orthorhombic ZnCu₁₄Ge (space group Amm2, #38), neutral point defect V_Cu (site 3 of 7), 48-atom cell, from the pure elements
functional: HSE
remark: doubtful: it includes the strain energy of another functional's geometry
formation energy: 0.9 eV

trigonal CrAg₂O₂ (space group P-3m1, #164)
functional: MS-B86bl
net magnetic moment μ: 0.5 μB per atom

tetragonal PbZrO₄ (space group I4₁/a, #88), (110)-oriented surface, 3.7 Å film
functional: SOGGA
calculated electronic band gap: 1.1 eV

tetragonal CsO₄Br (space group I4₁/amd, #141), (001)-oriented surface, 7.4 Å film
functional: HSE
mean nearest-neighbor separation: 1.877 angstrom
height difference between the highest and lowest nuclei in the film: 5.516 angstrom
minimum interatomic distance: 1.608 angstrom

tetragonal ordered In₀.₂₅Ga₀.₅Al₀.₂₅As (space group I-4, #82), neutral point defect Al_In, 32-atom cell
functional: optB88-vdW
calculated widest gap in the density of states around EF: 0.535 eV
calculated HOMO-LUMO gap: 0.535 eV

trigonal ZrHfC (space group P3m1, #156)
functional: SevenNet-l3i5 (machine-learned potential)
bulk modulus K: 118 GPa

tetragonal AuBa₂Sb (space group P4/mmm, #123), neutral point defect Sbᵢ, 32-atom cell
functional: HSE12s
density of electronic states g(E) within roughly 0.4 eV on either side of the Fermi level: 0.322 states/eV per atom

trigonal Al₃Cu₂ (space group P-3m1, #164), (11-20)-oriented surface, 6.1 Å film
functional: LDA
remark: doubtful: it includes the strain energy of another functional's geometry
γ_surf: 1.4 J/m^2

VPt (space group P4/mmm)
functional: r²SCAN+D3(BJ)-ATM
volume per atom: 14 A^3/atom
experiment: volume = 14.08 Å³/atom (diffraction)

monoclinic IrV₂Te₆ (space group C2/m, #12), (100)-oriented surface, 9.6 Å film
functional: GGA-PBEsol
density of electronic states g(E) within roughly 0.2 eV on either side of the Fermi level: 0.768 states/eV per atom
spin polarisation in the vicinity of the Fermi level: 66.59 %
largest local magnetic moment (spin contribution): 1.606 Bohr magnetons

rhombohedral Cu₂NiLa (space group R3m, #160), neutral point defect V_Cu (10-fold site), 32-atom cell, from the pure elements
functional: vdW-DF-C09
remark: doubtful: it includes the strain energy of another functional's geometry
formation energy: 1.2 eV

Nb3Ir (space group Pm-3n), V substituting for Ir, 1 in 8
functional: r²SCAN
density of electronic states g(E) within roughly 0.4 eV on either side of the Fermi level: 0.694 states/eV per atom